[r²SCAN] SbVS4 (P3m1), -3% biaxial strain in the (0001) plane: magnetic moment = 0.17 μB/atom
[LDA] Li2TaNbO6 (R3) (remark: doubtful): CBM effective mass = 1.23 m_0
[AM05] ReSTe (F-43m): bulk modulus B0 = 77 GPa
[CHGNet 0.3.0 (machine-learned potential)] Cr2MgO4 (Cmc21): mean atomic volume = 9.9 Å³/atom; vs measured: Cr2MgO4 (Fd-3m): volume 10.33 Å³/atom (diffraction)
[HSE06+D3(BJ)] Hg2Cd4SSe5 (P3m1), +1.6% biaxial strain in the (11-20) plane (remark: doubtful: the step to a band edge, which was taken from another method's bands, may not hold here): calculated band-gap energy = 0.49 eV
[r2SCAN+rVV10] ordered SnS1.5Se0.5 (Cm), at 1.5 GPa: mean atomic volume = 22.8 Å³/atom
[LDA] SnPtAlLi (F-43m): elastic modulus C44 = 33.04 GPa, ν_VRH = 0.415, isotropic aggregate VP = 3.933 km/s, transverse sound velocity vt of the polycrystalline aggregate = 1.501 km/s, elastic-constant Debye temperature TD = 202.0 K
[PBE] Sn3Sb2Te6 (C2/m), +0.5% biaxial strain in the (010) plane: DOS near EF (about ±0.4 eV) = 0.344 states/eV per atom